Calculated properties

Formula & Symmetry & Theory & Result & expt. \\
\hline
Ga2TeSSe & Cc & WC & calculated direct gap E_g,dir 1.756 eV & - \\
SiC (silicon carbide) & Imm2 & Tersoff (force field) & cell volume per atom 10.4 Å^3/atom & SiC (51-layer polytype, R3m): volume = 10.34 Å³/atom (diffraction) \\
InSbGeS4 & R3m & rVV10 & cell volume per atom 23.2 Å^3/atom & - \\
barium calcium telluride (BaCa3Te4) & P4/mmm & PBEsol & elastic constant C13 12.12 GPa; elastic constant C33 89.57 GPa; elastic constant C44 15.10 GPa; ν_H 0.254; longitudinal sound velocity v_l (polycrystalline) 3.786 km/s; S-wave velocity of the polycrystalline material 2.174 km/s & - \\